crystal & symmetry & system & method & remark & maximum zone-center phonon frequency (no LO-TO splitting) [cm⁻¹] & experimental value \\
\hline
WMoS$_4$ & - & atomically thin sheet, strained -2% along both in-plane axes & GGA-PBE & without LO-TO splitting & 456 & - \\
HfZr2TiO8 & I-42m & -3% biaxial strain in the (110) plane & MACE-MPA-0 (machine-learned potential) & without LO-TO splitting & 729 & - \\
Ba$_2$InTaO$_6$ & P4/mmm & - & PET-MAD-S 1.6 (machine-learned potential) & without LO-TO splitting & 754 & - \\
Al$_3$Ga$_3$P$_2$As$_4$ & Cm & - & PET-OMat-S (machine-learned potential) & without LO-TO splitting & 411 & - \\
cubic Li3Bi & Fm-3m & -0.75% uniaxial strain along [111] & PET-OMat-S (machine-learned potential) & without LO-TO splitting & 318 & - \\
ZrTiCl$_8$ & P2 & - & PET-OMAD-S+D3(BJ) (machine-learned potential) & without LO-TO splitting & 446 & - \\
TiSiC$_2$ & P3m1 & (0001) biaxial strain, ε$_∥$ = +2%, ε$_⊥$ = 0 & r²SCAN & without LO-TO splitting & 814 & - \\
Al$_2$AsSb & P$\bar{4}$m2 & +2% equibiaxial strain in (001) & GGA-PBEsol & without LO-TO splitting & 344 & - \\
Pd$_2$Ni$_2$SiGe$_3$ & Pm & - & SevenNet-l3i5 (machine-learned potential) & without LO-TO splitting & 349 & - \\
Al$_2$CS & R3m & - & GGA-PBEsol & without LO-TO splitting & 727 & - \\
Ag3CuNi2Sn2 & P-4m2 & - & SevenNet-0 (machine-learned potential) & without LO-TO splitting & 173 & - \\
Pb2NbZrO6 & P4/mmm & - & MACE-MPA-0 (machine-learned potential) & without LO-TO splitting & 615 & - \\
In$_3$Al$_3$P$_5$As & P3m1 & - & MACE-MPA-0 (machine-learned potential) & without LO-TO splitting & 420 & - \\
SnS & - & sheet, on the lattice of SnSe & GGA-PBEsol & without LO-TO splitting & 308 & - \\
HgF$_2$ & Fm$\bar{3}$m & at p = 10 GPa & PBE+D3(BJ) & without LO-TO splitting & 271 & - \\
SnWO$_5$ & Cm & - & PET-MAD-S 1.6 (machine-learned potential) & without LO-TO splitting & 936 & - \\
NiTe & P6$_3$/mmc & in the unit cell of CrTe & PET-OMat-S (machine-learned potential) & without LO-TO splitting & 69 & - \\
B1 BaSe & - & +2.4% equibiaxial strain in (001) & r²SCAN & without LO-TO splitting & 116 & unstrained BaSe (Fm-3m): highest zone-centre phonon 100 cm⁻¹ (infrared reflection TO mode) \\
MgZn$_4$O$_5$ & P6$_3$mc & - & rigid-ion Morse (force field) & without LO-TO splitting & 695 & - \\
TiPtSi & F$\bar{4}$3m & - & GGA-PBE & without LO-TO splitting & 282 & - \\
SrCa$_2$F$_6$ & I4/mmm & +1% equibiaxial strain in (001) & r²SCAN+D3(BJ) & without LO-TO splitting & 410 & - \\
AlB2-type ZrB$_2$ & P6/mmm & - & PW91 & without LO-TO splitting & 780 & - \\
Cd8S2Se3Te3 & Pm & - & PET-MAD-S 1.6 (machine-learned potential) & without LO-TO splitting & 263 & - \\
InGaS2 & R3m & on the lattice of InGaSe2 & PBE+D3(BJ) & without LO-TO splitting & 289 & - \\